{"compound": "cubic Cs₂TlFeF₆", "space_group": "Fm-3m", "method": "GGA-PBE", "energy of formation [eV/atom]": -2.41}
{"compound": "trigonal Co₂NI", "space_group": "P3m1", "method": "PET-OMat-S (machine-learned potential)", "energy of formation [eV/atom]": 0.35}
{"compound": "orthorhombic PtCoGeSi", "space_group": "Pmn2₁", "method": "rev-vdW-DF2", "remark": "doubtful: it includes the strain energy of another functional's geometry", "energy of formation [eV/atom]": -0.46}
{"compound": "tetragonal ordered InP₀.₈As₀.₂", "space_group": "I-4m2", "method": "PET-OMAD-S (machine-learned potential)", "energy of formation [eV/atom]": -0.20}
{"compound": "K2Ni3Se4O12", "space_group": "C2/m", "method": "PBE+U", "energy of formation [eV/atom]": -1.46}
{"compound": "cubic ordered Ba₀.₅Sr₀.₅Hf₀.₅Zr₀.₅O₃", "space_group": "F-43m", "method": "SevenNet-0 (machine-learned potential)", "energy of formation [eV/atom]": -3.33}
{"compound": "α-Co₂Si", "system": "ferromagnetic", "method": "GGA-PBEsol", "remark": "doubtful: it includes the strain energy of another functional's geometry", "energy of formation [eV/atom]": -0.52, "lab value": "Co2Si (Pnma): formation enthalpy -123 kJ/mol (give or take 0.021, at 298 K, by Knudsen effusion mass spectrometry)"}
{"compound": "trigonal Hf₃S₄Se₂", "space_group": "P3m1", "method": "vdW-DF-cx", "remark": "doubtful: it includes the strain energy of another functional's geometry", "energy of formation [eV/atom]": -1.61}
{"compound": "ZrMoSeSTe2", "space_group": "P3m1", "method": "DFT-LDA", "remark": "doubtful: it includes the strain energy of another functional's geometry", "energy of formation [eV/atom]": -0.74}
{"compound": "trigonal TiWC", "space_group": "P3m1", "method": "optB88-vdW", "remark": "doubtful: it includes the strain energy of another functional's geometry", "energy of formation [eV/atom]": -0.55}
{"compound": "trigonal ZnCdHgSe₃", "space_group": "P3m1", "method": "r²SCAN", "energy of formation [eV/atom]": -0.59}
{"compound": "Cd2Sb2O7", "space_group": "C2/m", "method": "r²SCAN", "energy of formation [eV/atom]": -1.37}
{"compound": "Ba2TiPbO6", "space_group": "P4/mmm", "method": "GGA-PBEsol", "energy of formation [eV/atom]": -2.45}
{"compound": "rock-salt InN", "space_group": "Fm-3m", "method": "DFT-LDA", "energy of formation [eV/atom]": -0.03, "lab value": "InN (P63mc): formation enthalpy -4.8 kcal/mol (298 K)"}
{"compound": "rhombohedral B₂NSb", "space_group": "R3m", "method": "GGA-PBE", "energy of formation [eV/atom]": 0.78}
{"compound": "monoclinic ZrGe₃O₈", "space_group": "Cm", "method": "GGA-PBEsol", "energy of formation [eV/atom]": -2.11}